PET-OMAD-S (machine-learned potential) run on ZrSnSe4 (zirconium tin selenide) in P-4m2, 2 GPa finished: atomic volume = 23.8 Å3/atom
GGA-PBE run on Mg10GeBi in C2 finished: atomic volume = 22.9 Å3/atom
LDA run on B2 AuZn finished: atomic volume = 14.9 Å3/atom [experimental value: volume 15.58 Å³/atom (diffraction)]
CHGNet 0.3.0 (machine-learned potential) run on cubic europium titanate, under uniaxial strain of +1% in the [110] direction finished: atomic volume = 12.2 Å3/atom [experimental value: unstrained EuTiO3 (Pm-3m): volume 11.91 Å³/atom (diffraction)]
rev-vdW-DF2 run on beta-tin selenide finished: atomic volume = 26.8 Å3/atom [experimental value: SnSe (Fm-3m): volume 27.27 Å³/atom (diffraction)]
GGA-PBEsol run on intermetallic AuAg2Bi2 in Cmce, -1.2% (100) biaxial strain finished: atomic volume = 22.3 Å3/atom
GGA-PBE run on GeTiO3 in P4mm finished: atomic volume = 13.2 Å3/atom
rVV10 run on Sn5Cd3O8 (tin cadmium oxide) in Cm, -1.2% (001) biaxial strain finished: atomic volume = 18.3 Å3/atom
PBE+D3(BJ) run on 1T-platinum diselenide in P-3m1 finished: atomic volume = 19.8 Å3/atom [experimental value: volume 20.18 Å³/atom (diffraction)]
MACE-MPA-0 (machine-learned potential) run on Sb in Im-3m finished: atomic volume = 26.8 Å3/atom [experimental value: Sb (R-3m): volume 30.20 Å³/atom (diffraction)]
PET-MAD-S 1.6 (machine-learned potential) run on PX-phase lead titanate, under uniaxial strain of +2% in the [001] direction finished: atomic volume = 14.7 Å3/atom [experimental value: unstrained PbTiO3 (I4/m): volume 14.65 Å³/atom (293 K, diffraction)]
LDA run on ScB2N3 in Fmm2 finished: atomic volume = 11.1 Å3/atom
GGA-PBE run on lithium metathioborate in I-42d finished: atomic volume = 14.9 Å3/atom
GGA-PBEsol run on Sc2NBr3 in Ibam, 3 GPa finished: atomic volume = 19.7 Å3/atom
GGA-PBE run on Nb3Mn2CoSi3 (niobium manganese cobalt silicide) in Amm2 finished: atomic volume = 13.9 Å3/atom
r²SCAN run on Pb2NbZrO6 (lead niobium zirconium oxide) in P4/mmm finished: atomic volume = 13.9 Å3/atom